Calculated properties

crystal; space group; case; experimental value; method; remark; result
InB2P2Sb; P3m1, trigonal; -; -; SCAN; -; D(E) averaged from about 0.2 eV below to about 0.2 eV above EF 0.080 states/eV per atom
CsRb3AuICl2; Pm, monoclinic; -; -; TM; doubtful; electron band mass 0.76 m₀
half-Heusler YPtSb; -; -; band gap = 0.16 eV (high-temperature resistivity); DFT-HSE06; -; calculated minimum direct energy gap 0.797 eV
Ni2Co3; I4/mmm, tetragonal; -; -; EAM (force field); -; V/N 11.1 A^3/atom
CdAgScTe3; P1, triclinic; -; -; DFT-PBEsol; -; Γ-point frequency of the computational cell's topmost phonon branch 247.5 1/cm
Ti3TaNb2W3Al3; Imm2, orthorhombic; +2% equibiaxial strain in (001); -; DFT-r2SCAN; -; "lattice parameter along the a axis 4.616 Å; length of lattice vector b 13.85 Å; c-axis lattice parameter 6.247 Å; ρ 9.506 g/cm3; mean NN distance 2.783 Å; shortest Ta nearest-neighbour distance 2.783 Å"
VRh; Cmmm, orthorhombic; +4.5% equibiaxial strain in (100); -; DFT-r2SCAN; -; lowest ω_opt(Γ) (< 0 if imaginary) 118.6 1/cm
InAl2P2Sb; Cm, monoclinic; -; -; DFT-r2SCAN; -; formation energy from the elements -0.40 eV atom⁻¹
Pb2Si; I-4m2, tetragonal; -; -; DFT-PBEsol; without LO-TO splitting; highest optical phonon frequency at Γ 284 1/cm
YBiCu2O4; P-3m1, trigonal; superlattice with a 1 + 1 repeat; -; M11-L; -; calculated band-gap energy 1.78 eV
Ag2TaPO6; P-1; -; -; DFT-PBEsol; -; formation energy from the elements -1.82 eV atom⁻¹
B5PAsSb3; R3m; -0.75% biaxial strain in the (10-10) plane; -; DFT-r2SCAN; -; V/N 15.7 A^3/atom
Cu2Zn4AlSi; P-6m2, hexagonal; -; -; HSE12s; -; D(E) averaged from about 0.2 eV below to about 0.2 eV above EF 0.243 states/eV per atom
Mg3AlN3; P4/mmm, tetragonal; -; -; HISS; -; V/N 11.8 A^3/atom
Be2Sn2P3As; C2, monoclinic; -; -; SevenNet-0+D3(BJ) (machine-learned potential); without LO-TO splitting; highest optical phonon frequency at Γ 569 1/cm
Ti3Rh3Ni2B; P-62m, hexagonal; -; -; DFT-r2SCAN; -; V/N 12.6 A^3/atom
ZnSiN2; I-42d, tetragonal; -; -; PET-MAD-S 1.6+D3(BJ) (machine-learned potential); -; "arithmetic mean of the Voigt and Reuss shear moduli 121.8 GPa; polycrystalline Young's modulus (Hill) 306.2 GPa; C11 315.6 GPa; C12 151.0 GPa; C13 165.2 GPa; C33 293.6 GPa"
Sr2SnO2SeS; Cm, monoclinic; -; -; TASK; -; calculated band-gap energy 3.28 eV
W3Mo2C5; P-6m2, hexagonal; -; -; SevenNet-0 (machine-learned potential); -; lowest ω_opt(Γ) (< 0 if imaginary) 64.59 1/cm
BaO2; Fm-3m; -; -; WC; doubtful: a missing or small moment may come from starting with too little spin, or none; "D(E) averaged from about 0.2 eV below to about 0.2 eV above EF 2.874 states/eV per atom; average vF 1.262 10⁵ m/s"
Ba2CuPdSn6; Amm2, orthorhombic; -; -; SOGGA11; -; formation energy from the elements -0.69 eV atom⁻¹
TlMgBiBr6; P312; -; -; PET-OMat-S (machine-learned potential); -; bulk modulus B0 14 GPa
VWRhPt; Pmmm; -; -; DFT-PBEsol; -; V/N 14.1 A^3/atom
Pd3In; Pm-3m, cubic; +1.5% equibiaxial strain in (111); -; OFR2; -; "D(E) averaged from about 0.2 eV below to about 0.2 eV above EF 0.815 states/eV per atom; average vF 3.524 10⁵ m/s; strain energy Es 5.576 meV atom⁻¹; mean in-plane stress σ∥ (positive = tensile) 3.691 GPa"
Sc2GeTe; R3m; -; -; SG4; -; formation energy from the elements -1.01 eV atom⁻¹
Sr3V2O8; R-3m, rhombohedral; -2.4% equibiaxial strain in (0001); unstrained Sr3V2O8 (R-3m): band gap = 3.45 eV (powder, 295 K, UV-visible diffuse reflectance); mBJ; -; calculated band-gap energy 4.42 eV
Pb2ZnSSe2; Imm2, orthorhombic; -; -; DFT-r2SCAN; -; directional harmonic mean hole mass ⟨1/mh*⟩⁻¹ 0.762 m₀
Mo2CSi; Pmm2, orthorhombic; -; -; WC; -; formation energy from the elements -0.07 eV atom⁻¹
Hf2CB; I4_1/amd, tetragonal; -; -; DFT-r2SCAN; -; V/N 13.2 A^3/atom
Li2BrClF8; P-4, tetragonal; -; -; PET-MAD-S 1.6 (machine-learned potential); doubtful: it relaxed to a cell whose proportions differ from the given one's by over 8%; formation energy from the elements -1.56 eV atom⁻¹
YPd; Cmcm, orthorhombic; in the unit cell of YNi; -; MS-B86bl; -; "D(E) averaged from about 0.2 eV below to about 0.2 eV above EF 0.667 states/eV per atom; average vF 4.552 10⁵ m/s"
Mn2FeIn; F-43m, cubic; -; -; PET-OMat-S (machine-learned potential); not the ground state; formation energy from the elements 0.26 eV atom⁻¹